Formula; Symmetry; Case; Method; Remark; Cell volume per atom [Å³ per atom]; experiment
cubic Cr6AlP; Pm-3, no. 200; -; HSEsol; -; 10.8; -
orthorhombic Pb2CdS2Se; Imm2, no. 44; -; PET-MAD-S 1.6 (machine-learned potential); -; 25.5; -
monoclinic C6N6S3; P21/m, no. 11; -; rVV10; -; 16.2; C6N6S3 (Pbca): volume = 18.88 Å³/atom (diffraction)
Ba2LiAuIn4; Amm2; -; PET-OMat-S (machine-learned potential); -; 29.9; -
tetragonal PtLi8; I4/mmm, no. 139; -; r²SCAN; doubtful; 16.9; -
CsNaCd2Sb2; P-3m1; +3% uniaxial strain along [1-100]; GGA-PBEsol; -; 31.8; -
GaSF; P3m1; -; LDA; -; 18.1; -
monoclinic Ca3Cu3Ga6Sn2Si; C2, no. 5; P = 9 GPa; GGA-PBEsol; -; 17.3; -
monoclinic FePSe; P21/c, no. 14; -1.5% uniaxial strain parallel to [001]; GGA-PBEsol; -; 14.0; -
Ti5CrMn6; Immm; +3% uniaxial strain along [010]; MACE-MPA-0 (machine-learned potential); -; 13.1; -
tetragonal Sc3RhCo2; P4/mmm, no. 123; -; GGA-PBEsol; -; 15.1; -
rhombohedral BaSnO3; R-3m, no. 166; -; SevenNet-0 (machine-learned potential); -; 16.1; BaSnO3 (Pm-3m): volume = 13.87 Å³/atom (diffraction)
tetragonal NiGeSe2; P4/nmm, no. 129; -; LDA; -; 19.5; -
tetragonal Sc2FeGe4Sn2; I4/mmm, no. 139; -; r²SCAN; -; 19.4; -
tetragonal PdAuSn4; P4/mmm, no. 123; -; WC; -; 23.6; -
Ca2C3; Pnnm; -; HSE; -; 17.2; -
tetragonal Ti5Pd; P4/mmm, no. 123; -0.8% uniaxial strain parallel to [001]; r²SCAN; -; 16.7; -
orthorhombic Ta2SnTe4; Imm2, no. 44; -; r²SCAN; -; 28.9; -
cubic KOsO3; -; -; SG4; -; 11.8; -
rhombohedral RuCo2Ni2Si10; R3m, no. 160; -1.2% uniaxial strain parallel to [0001]; SevenNet-l3i5 (machine-learned potential); -; 13.4; -
trigonal Ti2PdNi3Al2; P3m1, no. 156; -2% uniaxial strain parallel to [1-100]; EAM (force field); -; 15.5; -
rhombohedral V6CSb; R-3, no. 148; -; HSE; -; 13.0; -
CsAcSe2; P63/mmc; -; r2SCAN+rVV10; -; 38.2; -
TaNb3As4; Cm; -; GGA-PBEsol; -; 17.1; -